First-principles data

With HSEsol, we obtain for Hf4CO in #10 a calculated band gap of 0.00 eV.

Calculations on ordered In0.25Ga0.5Al0.25As in #25 with rVV10 yield a calculated band gap of 0.28 eV.

Calculations on MoYN3 in #40 with r²SCAN yield a calculated smallest direct gap of 1.600 eV.

Calculations on Mo2TiS3Se3 in P3m1 with rVV10 yield a volume of 20.1 Å³ per atom.

With r²SCAN, we obtain for CuSbSn in P4/nmm a density of 7.344 g/cm³, a mean distance to the nearest neighbour of 2.812 Å, a lattice constant a of 4.590 Å, a lattice constant c of 6.525 Å and a mean distance from the Sb site to its 4 nearest neighbours of 2.803 Å.

Calculations on KC in Immm with r²SCAN yield a calculated smallest direct gap of 3.533 eV.

Calculations on ordered In0.6Al0.4P0.6As0.4 in #160 (pressure: 1.5 GPa) with HISS yield a calculated smallest direct gap of 2.048 eV.

Calculations on ordered TiS1.25Te0.75 in #156 (under uniaxial strain of -1.2% in the [11-20] direction) with MS1 yield a density of states within about 0.4 eV of the Fermi level of 0.426 states/eV per atom.

Calculations on Ti6BSi2 in #189 with BLYP (remark: doubtful: it includes the strain energy of another functional's geometry) yield a formation energy of -0.55 eV per atom.

With MACE-MPA-0+D3(BJ) (machine-learned potential), we obtain for SnNiScLi in #216 a lowest optical phonon at the zone centre (negative if imaginary) of 181.7 cm⁻¹.

With MACE-MPA-0 (machine-learned potential), we obtain for BiOsBa2O6 in #148 (under uniaxial strain of +0.75% in the [1-100] direction) (remark: not the ground state) an energy relative to the unstrained cell of 0.177 meV/atom and a uniaxial stress, positive in tension of 0.536 GPa.

With GAM, we obtain for Al7P3As4 in R3m (remark: doubtful: it includes the strain energy of another functional's geometry) a formation energy of 0.10 eV per atom.

With HSE, we obtain for Ag2Ca in #74 (under biaxial strain of +3% in the (010) plane) a volume of 24.8 Å³ per atom. Measurements on unstrained Ag2Ca (Imma) find a volume of 23.05 Å³/atom (diffraction).

With r2SCAN+rVV10, we obtain for InHf2O in #160 a formation energy of -1.41 eV per atom.

Calculations on BiTlAg2Cl6 in #146 ((0001) plane strained biaxially by +3%, remaining dimensions unchanged) with vdW-DF3-opt1 yield a calculated band gap of 2.54 eV.

Calculations on Pd5GaSe in P4/mmm with HSE yield a density of states within about 0.2 eV of the Fermi level of 0.345 states/eV per atom.

Calculations on Mo3Nb2Hf in #38 with PET-MAD-S 1.6 (machine-learned potential) yield a volume of 17.3 Å³ per atom.

Calculations on LiO2 in #14 with PET-MAD-S 1.6 (machine-learned potential) yield a volume of 9.7 Å³ per atom. In experiments on LiO2 (Fm-3m), the volume is 8.59 Å³/atom (diffraction).

With PET-MAD-S 1.6 (machine-learned potential), we obtain for GaNb4C2P in #187 a formation energy of -0.78 eV per atom.

Calculations on K2ScRuO6 in Fm-3m (on the lattice of K2LaRuO6) with r²SCAN yield a mean distance to the nearest neighbour of 2.196 Å and a mean distance from the Sc site to its 6 nearest neighbours of 2.294 Å.

With r²SCAN, we obtain for Cd2AgGaTe4 in I-42m (on the lattice of Mg2AgGaTe4) a calculated band gap of 0.99 eV.

With GGA-PBEsol, we obtain for ZrHfLa2O7 in #8 a volume of 17.8 Å³ per atom.

Calculations on PtPdCo3Ni in R3m with PBEsol+DMFT yield a largest lasting moment of a d shell in the paramagnet of 1.307 μB, a largest instantaneous moment of a d shell of 1.768 μB and a mass enhancement of the quasiparticles of 3.093.

With GGA-PBEsol, we obtain for ZnSr2O3 in #71 a volume of 14.3 Å³ per atom.

With PET-OMAD-S (machine-learned potential), we obtain for MgLiKTe2 in #119 a shear modulus (Hill average) of 7.20 GPa, a Young's modulus (Hill average) of 19.19 GPa, an elastic constant C11 of 43.47 GPa, an elastic constant C12 of 7.67 GPa, an elastic constant C13 of 9.20 GPa and an elastic constant C33 of 33.56 GPa.

Calculations on PdTl2F6 in Fm-3m (-0.75% uniaxial strain along [110]) with r²SCAN yield a calculated smallest direct gap of 1.944 eV.

With PET-MAD-S 1.6 (machine-learned potential), we obtain for AlIr2Nb in #225 a formation energy of -0.60 eV per atom.

With DFT-LDA, we obtain for Rb2CaMgF6 in Fm-3m (at 1.5 GPa) a calculated smallest direct gap of 6.727 eV.

Calculations on PtMnF6 in #148 with AM05 yield a net magnetic moment of 0.00 μB per atom.

Calculations on Al4N3Sb in #8 with SOGGA11 yield a density of states within about 0.2 eV of the Fermi level of 0.245 states/eV per atom.

With TASK, we obtain for Pb3HgS3Se in #160 a hole mass (harmonic mean over directions) of 0.516 m_e.

With PBEsol+D3, we obtain for beta-GaS in P63/mmc (remark: without LO-TO splitting) a highest zone-center phonon frequency of 372 cm⁻¹. When it is measured, the highest zone-centre phonon is 359 cm⁻¹ (layered hexagonal, Raman spectroscopy).